Simulation summary

Within TPSS, Al₃Si₂Ti₃Zn (space group P6̄2m) is found to have a computed electronic band gap of 0.00 eV.
Within r²SCAN, Be₇HgS₅Se₃ (space group P3m1) is found to have a computed min. direct gap of 1.473 eV.
Hf3WC4 (space group Pm-3m) was studied in vdW-DF-cx (remark: doubtful: it includes the strain energy of another functional's geometry), where its formation enthalpy equals -0.79 eV/atom.
Ga₂InSb₃ (space group C2/m) was studied in r²SCAN+D4, where its V/N equals 30.8 Å^3/atom.
Mo₃Ta (space group Fm3̄m) was studied in WC, where its formation enthalpy equals -0.12 eV/atom.
AgAl₅ (space group P3̄m1) was studied in OFR2, where its V/N equals 16.0 Å^3/atom.
Pb3Zn2S5 (space group C2/m) was studied in GGA-PBEsol, where its lattice parameter a equals 15.26 angstrom, its b lattice parameter equals 4.085 angstrom, its c-axis lattice parameter equals 10.03 angstrom, its crystallographic density Dx equals 6.250 g/cm^3, its mean nearest-neighbour distance equals 2.442 angstrom and its conventional unit cell angle β equals 129.1 deg.
Within r²SCAN+D4, Cd₄HgTe₅ (space group Imm2) (remark: doubtful: it includes the strain energy of another functional's geometry) is found to have a formation enthalpy of -0.47 eV/atom.
Within r²SCAN, half-Heusler AsCoZr ((001) in-plane biaxial strain of +2.4%) (remark: without LO-TO splitting) is found to have a top zone-centre optical mode of 251 cm⁻¹.
Within rVV10, arsenic trifluoride (space group Cmcm) (remark: doubtful: it relaxed to a cell whose proportions differ from the given one's by over 8%) is found to have a V/N of 13.7 Å^3/atom.
Within PET-OMat-S (machine-learned potential), AuPd₂V (space group Fmmm) is found to have a Debye temperature derived from elastic moduli of 313.6 K.
AlGaN₂ (space group R3m) ((0001) in-plane biaxial strain of +2.4%) was studied in GGA-PBEsol, where its out-of-plane strain ε⊥ for the (0001) orientation equals -0.963 %.
Within GGA-PBEsol, BaGa₂Ni (space group R3̄m) (same cell size and shape as BaIrGa₂) is found to have a ρλ perpendicular to the c-axis of 10.63 10⁻¹⁶ Ω m² and a ρ0 × λ (∥ c) of 21.00 10⁻¹⁶ Ω m².
Within r²SCAN, YAgSe2 (space group C2/m) is found to have an average ε∞ of 6.955 and an orientationally averaged refractive index in the long-wavelength limit of 2.637.
Within r²SCAN, In₂LaO₆Sc (space group R3̄) (+0.8% axial strain in the [112̄0] direction) (remark: without LO-TO splitting) is found to have a top zone-centre optical mode of 588 cm⁻¹.
B2 CoTi (applied [001]–[110] shear of +6.75%) was studied in MEAM (force field), where its lowest zone-center optical phonon frequency (negative if imaginary) equals 273.8 cm⁻¹.
Within r²SCAN-L, Ti3HfIn2 (space group P4/mmm) is found to have a V/N of 19.5 Å^3/atom.
Within GGA-PBEsol, δ′-NbN (space group P63/mmc) (+1% biaxial strain in the (11-20) plane) is found to have a V/N of 10.6 Å^3/atom. Measurements on unstrained NbN (P63/mmc) find a volume of 10.55 Å³/atom (diffraction).
Within GGA-PBEsol, K₂NaSb (space group F4̄3m) is found to have an average electron effective mass of 0.10 m_0.
In2Al5Sb7 (space group R3m) was studied in GW (G₀W₀@r²SCAN), where its computed electronic band gap equals 1.30 eV.
Within r²SCAN+D3(BJ)-ATM, Rb2NaZrOF5 (space group I4mm) (remark: without LO-TO splitting) is found to have a top zone-centre optical mode of 788 cm⁻¹.
Within PBEsol on HSE06 bands with spin–orbit coupling, Al2AsSb (space group P-4m2) (-1.5% uniaxial strain along [110]) is found to have a spherically averaged electron mobility μn (300 K) of 1659 cm² V⁻¹ s⁻¹, a μe along the stress axis at room temperature of 1686 cm² V⁻¹ s⁻¹, an electron mobility μe at room temperature averaged over directions normal to the stress axis of 1646 cm² V⁻¹ s⁻¹, a hole mobility μh at room temperature (averaged over directions) of 686.6 cm² V⁻¹ s⁻¹, a hole mobility along the stress direction at room temperature of 886.0 cm² V⁻¹ s⁻¹ and a mean hole mobility transverse to the applied stress at room temperature of 586.8 cm² V⁻¹ s⁻¹.
Within SCAN+rVV10, RhTa₅ (space group P4/mmm) ((001) in-plane biaxial strain of -2%) (remark: doubtful) is found to have an energy difference ΔE with respect to the unstrained lattice of 15.25 meV atom⁻¹.
Al₄As₃GaP₂ (space group I4̄m2) (+0.75% axial strain in the [110] direction) was studied in HSE, where its computed min. direct gap equals 2.225 eV.